{"compound": "Si: silicon with 3 B, 1 N and 1 H added, and 3 Si removed, in charge state −2, structure f248b6", "method": "Our DFT code (PBEsol)", "energy relative to the initial configuration [eV]": -0.49}
{"compound": "rhombohedral OsPt₃B(011̄8) slab", "space_group": "R3̄m", "method": "DFT (r2SCAN)", "E_vac − E_F [eV]": 5.59}
{"compound": "B-containing Σ = 5 (210) CSL boundary in Cu", "method": "VASP (PBEsol)", "work of separation (WoS) [J/m^2]": 3.23, "solute segregation energy ΔE_seg [eV per solute]": -1.45, "segregation energy of the least strongly bound solute atom [eV]": -1.45, "grain boundary expansion [angstrom]": 0.377}
{"compound": "CsInO2", "space_group": "P63/mmc", "method": "r²SCAN+rVV10", "volume per atom [Å3/atom]": 16.7}
{"compound": "orthorhombic ScRhSi(101) slab", "space_group": "Pnma", "method": "RPBE", "non-dissociative N₂ adsorption energy with the RPBE functional [eV]": -0.32}
{"compound": "Dy5Pd2In", "space_group": "P212121", "method": "DFT (r2SCAN)", "E_f [eV per atom]": -0.64}
{"compound": "cubic CsMgPO₄·6H₂O", "space_group": "F4̄3m", "method": "r²SCAN+U, scaled to measurement", "E_em(Mn²⁺) from r²SCAN+U [eV]": 1.99}
{"compound": "Ga-doped (10^19.55 cm⁻³) GeSi with x_Si = 10% and a growth temperature of 650 °C", "method": "VASP (PBEsol)", "remark": "an upper limit", "log10 of the compensating charge density in e/cm³": 12}
{"compound": "tetragonal URh₂Si₂", "space_group": "I4/mmm", "method": "DFT (r2SCAN)", "maximum local moment m_max [Bohr magnetons]": 2.32, "volume magnetization μ_0M [T]": 0.00, "abs((N_↑ − N_↓)/(N_↑ + N_↓)) at E_F [%]": 0.0, "E(lowest non-FM order) − E(FM) [meV per magnetic atom]": -108, "observed": "ordered moment = 1.96 μB (for U, at 4.2 K, by neutron diffraction, on a polycrystal)"}
{"compound": "Tl3SbTeS2", "space_group": "P212121", "method": "r²SCAN with spin-orbit coupling", "energy gap from the r2SCAN meta-GGA with spin-orbit interaction [eV]": 0.94}
{"compound": "monoclinic CdSnF₄", "space_group": "C2/c", "method": "DFT (r2SCAN)", "E_f [eV per atom]": -2.41}
{"compound": "rhombohedral RbKI", "space_group": "R3m", "method": "vdW-DF-cx", "volume per atom [Å3/atom]": 60.0}
{"compound": "TiN: the TiN(001) surface with 1 O, 1 Si, 2 Ti and 2 H added, and 1 N removed, structure 86999d", "method": "DFT (r2SCAN)", "energy relative to the initial configuration [eV]": -0.23}
{"compound": "tetragonal Mg₄Cu₃As₄", "space_group": "P4̄2m", "method": "DFT (r2SCAN)", "E_f [eV per atom]": -0.46}
{"compound": "rhombohedral AgMgCl₃", "space_group": "R3̄", "method": "DFT (r2SCAN)", "E_f [eV per atom]": -1.54}
{"compound": "GaAs: the GaAs(110) surface with 1 O, 1 S and 2 H added, structure 4ad7de", "method": "Our DFT code (PBEsol)", "energy relative to the initial configuration [eV]": 0.83}
{"compound": "tetragonal Bi₂ScO₄Cl", "space_group": "P4/mmm", "method": "DFT (r2SCAN)", "calculated energy band gap [eV]": 2.10}
{"compound": "γ-ZrH", "space_group": "P42/mmc", "system": "(100) surface", "method": "r²SCAN+rVV10", "surface energy σ [J/m^2]": 2.09}
{"compound": "orthorhombic Y₂NiGa", "space_group": "Amm2", "method": "DFT (r2SCAN)", "calculated energy band gap [eV]": 0.00}
{"compound": "tetragonal SrAg₂S₂", "space_group": "I4₁/amd", "method": "r²SCAN+rVV10", "E_f [eV per atom]": -1.04}
{"compound": "threefold F beside Sn in HfO2, 5 nm on 3.4 nm of SiO2", "method": "Our DFT code (r²SCAN, Freysoldt)", "E_binding [eV]": 0.0293, "memory window ΔV_th [V]": 3.79, "base-10 logarithm of the retention time t_ret in s": 5.71, "log₁₀(t_erase/s)": -2.92}
{"compound": "orthorhombic silicon diarsenide", "space_group": "Pbam", "method": "HSE06+D3", "volume per atom [Å3/atom]": 21.3, "observed": "SiAs2 (Pa-3): volume = 18.21 Å³/atom (diffraction)"}
{"compound": "orthorhombic RaNi₂Si₂(001) slab", "space_group": "Cmcm", "system": "without spin polarization", "method": "r²SCAN+rVV10", "surface energy σ [J/m^2]": 0.93}
{"compound": "orthorhombic SZO", "space_group": "Pnma", "method": "r²SCAN+rVV10", "volume per atom [Å3/atom]": 13.8, "observed": "volume = 13.79 Å³/atom (diffraction)"}